Simulation summary

Within r2SCAN+SOC, LiAlO2 in #141 is found to have a r2SCAN+SOC band gap of 7.12 eV. Within r2SCAN+SOC, Ac2Hg3O6 in #12 is found to have a r2SCAN+SOC band gap of 2.68 eV. MoO3 in #191 was studied in r2SCAN+SOC, where its r2SCAN+SOC band gap equals 0.22 eV. In the lab, MoO3 (orthorhombic alpha-MoO3, Pnma) shows a band gap of 3.2 eV. Lu2Pd2O7 in Fd-3m was studied in r2SCAN+SOC, where its r2SCAN+SOC band gap equals 1.43 eV. Within r2SCAN+SOC, Ba2YNbO6 in C2/m is found to have a r2SCAN+SOC band gap of 3.61 eV. Experimentally, Ba2YNbO6 (Fm-3m) has a band gap of 3.8 eV (powder, diffuse reflectance). Within r2SCAN+SOC, Na3In(PO4)2 in C2/m is found to have a r2SCAN+SOC band gap of 4.24 eV. C10H13NO4 in P-1 was studied in r2SCAN+SOC, where its r2SCAN+SOC band gap equals 3.83 eV. CsKTlCl3 in #11 was studied in r2SCAN+SOC, where its r2SCAN+SOC band gap equals 3.51 eV. Zn2GeSe4 in #121 was studied in r2SCAN+SOC, where its r2SCAN+SOC band gap equals 1.89 eV. Within r2SCAN+SOC, C9H7NO4Zn in #15 is found to have a r2SCAN+SOC band gap of 3.64 eV. Within r2SCAN+SOC, Cd4GeSe6 in #9 is found to have a r2SCAN+SOC band gap of 1.16 eV. Experimentally, it has a band gap of 1.77 eV (single crystal, direct, photocurrent quantum yield spectra). Within r2SCAN+SOC, ThNAt in #129 is found to have a r2SCAN+SOC band gap of 2.21 eV.